Computed values

Cs2HgSiTe4 in I-42m, tetragonal | hybrid DFT (HSE06) | calculated minimum direct band gap: 1.97 eV | calculated electronic band gap Eg with SOC included: 1.37 eV
Mn2FeWO6 in R3 | DFT (r2SCAN) | calculated minimum direct band gap: 0.50 eV
BaGe3O4 in P-62c | hybrid DFT (HSE06) | calculated minimum direct band gap: 3.07 eV | calculated electronic band gap Eg with SOC included: 3.06 eV
GaInO3 in R-3, rhombohedral | hybrid DFT (HSE06) | calculated minimum direct band gap: 3.58 eV | calculated electronic band gap Eg with SOC included: 3.42 eV; vs measured: GaInO3 (β-Ga2O3 type, C2/m): band gap = 3.3 eV (approximate)
pyrophanite (MnTiO3) in R-3 | hybrid DFT (HSE06) | calculated minimum direct band gap: 3.76 eV | density ρ: 4.63 g/cm³ | signed distance to the hull of all other phases (positive above): -22 meV atom⁻¹; vs measured: density = 4.54 g/cm³ (pyrophanite, specific gravity of mineral)
GeLi2PbS4 in I-42m, tetragonal | HSE06+D3 | calculated minimum direct band gap: 3.11 eV | calculated electronic band gap Eg with SOC included: 2.19 eV | density ρ: 4.46 g/cm³ | signed distance to the hull of all other phases (positive above): -26 meV atom⁻¹; vs measured: band gap = 2.41 eV, density = 4.244 g/cm³ (tetragonal, 173 K, calculated from X-ray cell)
LaP2Se6Tl in P21/c, monoclinic | hybrid DFT (HSE06) | calculated minimum direct band gap: 2.80 eV
CuIn3P2Te2 in P-4m2, tetragonal | hybrid DFT (HSE06) | calculated minimum direct band gap: 0.81 eV | calculated electronic band gap Eg with SOC included: 0.63 eV
LiSr3RuO6 in R-3c | hybrid DFT (HSE06) | calculated minimum direct band gap: 2.93 eV | calculated electronic band gap Eg with SOC included: 2.85 eV
bridgmanite (MgO3Si) in Pnma, orthorhombic | hybrid DFT (HSE06) | calculated minimum direct band gap: 8.04 eV; vs measured: MgO3Si (enstatite, Pbca): band gap = 8.8 eV (300 K, normal-incidence specular reflectance)
MgSn2O3 in Pnma | HSEsol | calculated minimum direct band gap: 1.88 eV | density ρ: 5.66 g/cm³ | signed distance to the hull of all other phases (positive above): 116 meV atom⁻¹
BaTiO3 in Amm2 | hybrid DFT (HSE06) | calculated minimum direct band gap: 4.21 eV | calculated electronic band gap Eg with SOC included: 3.76 eV; vs measured: BaTiO3 (tetragonal, P4mm): smallest direct gap = 3.13 eV (single crystal, 298 K, from k^2 extrapolation, optical absorption edge), band gap = 3.3 eV
MoN3Y in C2/c, monoclinic | hybrid DFT (HSE06) | calculated minimum direct band gap: 3.20 eV | calculated electronic band gap Eg with SOC included: 2.97 eV
Au2S2SnTe in Imm2, orthorhombic | hybrid DFT (HSE06) | calculated minimum direct band gap: 1.02 eV | calculated electronic band gap Eg with SOC included: 0.86 eV
vacancy-ordered double perovskite Br6Rb2Sn in Fm-3m, cubic | hybrid DFT (HSE06) | calculated minimum direct band gap: 2.24 eV
Na3Sr3GaAs4 in P63mc | DFT (r2SCAN) | calculated minimum direct band gap: 0.82 eV